AlCu<sub>2</sub>InS<sub>3</sub>Se (P1) was studied in r2SCAN, where its ionisation energy of a hydrogen-like donor equals 26.8 meV, its donor Bohr radius equals 27.5 Å and its static relative permittivity ε<sub>r</sub> screening a point charge equals 9.7. Within r2SCAN, Mg<sub>32</sub>S<sub>6</sub>Se<sub>25</sub>Te(11-20) surface (P3m1) (remark: perhaps lowered by a distortion) is found to have a specific surface energy of 0.6 J/m2. LaOSe (I4/mmm) was studied in HSE06, where its total magnetic moment per atom equals 0.0 μB per atom. Measurements on ScNi (Pm-3m) find a volume of 15.94 Å³/atom (diffraction). Within r2SCAN, the Sc-Ni compound ScNi (Cmcm) is found to have an atomic volume of 16 Å³ per atom. Within r2SCAN+rVV10, MgBe2S3 (Cmc21) is found to have an atomic volume of 17 Å³ per atom. Within r2SCAN, As<sub>3</sub>BGa<sub>2</sub>(110) surface (Cmc2<sub>1</sub>) is found to have a specific surface energy of 0.7 J/m2. Ca<sub>2</sub>NaO<sub>10</sub>RbRe<sub>2</sub> (P4/nmm) was studied in r2SCAN, where its shear modulus of elasticity equals 15 GPa and its modulus of elasticity in tension equals 41 GPa. Within vdW-DF3-opt2, AlGeTe (P6<sub>3</sub>mc) is found to have a D<sub>calc</sub> of 4.46 g/cm^3 and an E<sub>hull</sub> (compound itself excluded from the hull) of -30 meV atom⁻¹. Within HSE06, Ga24RhB7N32 (P1) is found to have a total magnetic moment per atom of 0.0 μB per atom. Within r2SCAN, the (10-14) surface of Os5Si4 (R-3m) is found to have a work function φ of 4.8 eV. CuAl<sub>2</sub>VN<sub>4</sub> (copper aluminum vanadium nitride) (I-42m) was studied in r2SCAN, where its shear modulus of elasticity equals 91 GPa and its modulus of elasticity in tension equals 238 GPa. Ti4S9 (R-3m) was studied in r2SCAN+rVV10, where its total magnetic moment per atom equals 0.0 μB per atom. A (40-41) slab of Zr<sub>9</sub>Ta<sub>7</sub>N<sub>24</sub> (zirconium tantalum nitride) (R3) was studied in r2SCAN, where its specific surface energy equals 1.4 J/m2. Within G₀W₀@r2SCAN, Sr2NF (R-3m) is found to have a calculated G₀W₀ quasiparticle band gap of 2.96 eV. Within HSE06, Eu2HoTaO6 (P21/c) (remark: 4f levels left out) is found to have a calculated VBM–CBM gap of 2.1 eV. CsNaNb<sub>16</sub>O<sub>32</sub>Sr<sub>6</sub> (Pm) was studied in r2SCAN, where its D<sub>calc</sub> equals 5.73 g/cm^3 and its cohesive energy E<sub>c</sub> equals 6.49 eV atom⁻¹. Within r2SCAN+rVV10, Sm<sub>3</sub>Hf(HO<sub>2</sub>)(SeO<sub>4</sub>)<sub>4</sub>(OH)<sub>4</sub>·3H<sub>2</sub>O(001) surface (P1) is found to have a specific surface energy of 0.2 J/m2. Al<sub>17</sub>H<sub>3</sub>P<sub>18</sub> (Cm) was studied in HSE06, where its calculated smallest direct gap equals 2.63 eV. Measurements on O4SbV (P42/mnm) find a density of 5980 kg/m³. Within r2SCAN+rVV10, O<sub>4</sub>SbV (P2<sub>1</sub>/c) is found to have a D<sub>calc</sub> of 4.35 g/cm^3, an E<sub>hull</sub> (compound itself excluded from the hull) of 44 meV atom⁻¹ and a cohesive energy E<sub>c</sub> of 5.29 eV atom⁻¹. Ga<sub>14</sub>GeN<sub>16</sub>Zn (P-42m) was studied in r2SCANh, where its atomic volume equals 11 Å³ per atom. Within r2SCAN, Si8O17 (Imm2) is found to have an atomic volume of 18 Å³ per atom. A (191) slab of Hf-Ru-Ga compound Hf<sub>2</sub>Ru<sub>5</sub>Ga<sub>2</sub> (Cmcm) was studied in r2SCAN, where its work function φ equals 4.4 eV. CaEr<sub>3</sub>Co<sub>7</sub>Si<sub>7</sub> (calcium erbium cobalt silicide) (P4/nmm) was studied in r2SCAN (remark: 4f levels left out), where its calculated VBM–CBM gap equals 0.0 eV. Within r2SCAN, a (103) slab of La<sub>3</sub>Pd<sub>4</sub>Sb<sub>4</sub> (lanthanum palladium antimonide) (Immm) is found to have a work function φ of 3.2 eV. Within r2SCAN, a (201) slab of CoFeN<sub>2</sub> (cobalt iron nitride) (P-4m2) is found to have a specific surface energy of 1.4 J/m2. Within PBEsol, CuZnP (copper zinc phosphide) (F-43m) is found to have a formation energy per atom of -0.1 eV atom⁻¹. Experimentally, AlF3 (R-3c) has a volume of 10.90 Å³/atom (diffraction). Within r2SCAN, cubic AlF<sub>3</sub> is found to have an atomic volume of 12 Å³ per atom. Within r2SCAN+rVV10, CaCs<sub>2</sub>SiTe<sub>4</sub> (I-42m) is found to have an atomic volume of 39 Å³ per atom. CdHfN<sub>2</sub> (cadmium hafnium nitride) (R-3m) was studied in r2SCAN+rVV10, where its formation energy per atom equals -1.0 eV atom⁻¹. Measurements on Ba3O9Ta2Zn (P-3m1) find a density of 7.92 g/cm³ (1:2 ordered hexagonal perovskite, theoretical density from lattice parameters). 1:2 ordered perovskite Ba<sub>3</sub>O<sub>9</sub>Ta<sub>2</sub>Zn was studied in r2SCAN, where its D<sub>calc</sub> equals 7.92 g/cm^3, its E<sub>hull</sub> (compound itself excluded from the hull) equals -45 meV atom⁻¹ and its cohesive energy E<sub>c</sub> equals 6.38 eV atom⁻¹. CCaN<sub>13</sub>Si<sub>8</sub>Y<sub>3</sub> (P3) was studied in HSE06, where its calculated VBM–CBM gap equals 4.4 eV. Within r2SCAN, CeZr<sub>5</sub>N<sub>8</sub> (cerium zirconium nitride) (Pmn2<sub>1</sub>) is found to have a total magnetic moment per atom of 0.0 μB per atom.